Simulation summary

1. In<sub>2</sub>Ga<sub>2</sub>P<sub>3</sub>As (R3m, #160): HSE06 theoretical direct band gap 1.039 eV
2. RuO<sub>4</sub> (I-42m, #121): r²SCAN theoretical direct band gap 3.065 eV
3. Na<sub>2</sub>PbGeSe<sub>4</sub> (Cm, #8), under biaxial strain of +1.5% in the (010) plane: BLYP theoretical direct band gap 1.529 eV
4. KAu<sub>2</sub>PSe<sub>4</sub> (I222, #23), external pressure of 4.5 GPa: BEEF-vdW theoretical direct band gap 0.417 eV
5. trigonal Ge<sub>2</sub>Bi<sub>2</sub>Te<sub>5</sub>: HSE06 theoretical direct band gap 1.089 eV
6. chalcopyrite-type ZnSiP<sub>2</sub>, under biaxial strain of -1% in the (100) plane: HSE06 theoretical direct band gap 1.905 eV; vs experiment: unstrained ZnSiP2 (I-42d): smallest direct gap = 2.96 eV (300 K, electroreflectance)
7. CuAlSnSe<sub>4</sub> (I-4, #82), +2% biaxial (001) strain at constant perpendicular cell length: r²SCAN theoretical direct band gap 0.968 eV
8. GeSn<sub>2</sub>Te<sub>3</sub> (P-3m1, #164): HSE06 theoretical direct band gap 0.322 eV
9. CdBe<sub>3</sub>S<sub>4</sub> (R3m, #160), external pressure of 0.5 GPa: HSE12 theoretical direct band gap 3.429 eV
10. MoO3 (P63): HSE06 theoretical direct band gap 3.910 eV; vs experiment: MoO3 (orthorhombic alpha-MoO3, Pnma): smallest direct gap = 3.2 eV (nanostructure, diffuse reflectance spectroscopy)
11. rhombohedral Al4C3 (R-3m), -1% biaxial strain in the (10-10) plane: HSE06 theoretical direct band gap 2.865 eV
12. 1T-SnSe<sub>2</sub>, +1.5% uniaxial deformation along [11-20]: LDA theoretical direct band gap 0.762 eV; vs experiment: unstrained SnSe2 (P-3m1): smallest direct gap = 1.62 eV (optical measurement)
13. MgCN2 (R-3m), -1% biaxial strain in the (0001) plane: HSE06 theoretical direct band gap 5.909 eV
14. B<sub>4</sub>P<sub>2</sub>AsSb (P-4m2, #115), -1.5% uniaxial deformation along [001]: HSE06 theoretical direct band gap 1.438 eV
15. tetragonal KRb2VO4 (I-42m), at 2.5 GPa: HSE06 theoretical direct band gap 5.595 eV
16. ScAlN<sub>2</sub> (P-4m2, #115), external pressure of 6 GPa: r²SCANh theoretical direct band gap 4.123 eV